Crystal; Symmetry; Case; experiment; Theory; Calculated bandgap [eV]
Hf₂AlC; R3̄m; -; -; HSE; 0.00
B₇P₂As₃Sb₂; R3m; +3.6% (112̄0) biaxial strain; -; LAK; 0.51
LiFeBr₄; I4̄; -; -; HISS; 3.74
MoWS₂Se₂; Cm; -; MoWS2Se2 (alloy, P63/mmc): optical gap = 1.74 eV (nanostructure, UV-Vis absorbance); r²SCAN+D3(BJ); 1.03
InAl₂B₂N₅; Imm2; +1.5% axial strain in the [001] direction; -; DSH; 4.03
Sc₄SSe₃Te₂; R3m; in the In₄SSe₃Te₂ lattice; -; rVV10; 0.91
CsCl-type PdIn; -; under uniaxial strain of +1.6% in the [110] direction, other dimensions fixed; unstrained PdIn (B2, Pm-3m): band gap = 0 eV (a metal, no gap); HSE; 0.00
Ag₂HgCl₂Br₂; C2; under +1.12% shear between [001] and [010]; -; evGW@r²SCAN; 3.59
SrCaYAgSe4; P2/m; -; -; r²SCAN+D3(BJ)-ATM; 1.25
LaTeO₃F; P1̄; +1% axial strain in the [100] direction; -; HSE; 5.05
Ti₂TaNbC₄; Pmm2; -; -; WC; 0.00
Cd₃Hg₂STe₄; Imm2; -; -; PBEsol0; 1.14
ZrTi3Te8; R-3m; -1% uniaxial strain along [1-100]; -; rVV10; 0.00
MgCd₄S₂Se₃; R3m; -4.5% axial strain in the [0001] direction; -; HSE; 1.93
SrSbBiO6; P312; -; -; r²SCAN0; 4.31
MgVGe; P4/nmm; at 2 GPa; -; vdW-DF3-opt1; 0.00